First-principles data

Formula, Symmetry, experimental value, Method, Cell volume per atom [A^3/atom]
tetragonal MgLa2Y, "I-4m2, tetragonal", -, SevenNet-l3i5 (machine-learned potential), 32.4
hexagonal Fe3Sn, "P63/mmc, hexagonal", volume 13.98 Å³/atom (diffraction), PBEsol, 13.2
Cd3S2Te, P3m1, -, r²SCAN+rVV10, 28.0
monoclinic Ga2GeO5, "C2/c, monoclinic", -, PBEsol, 11.1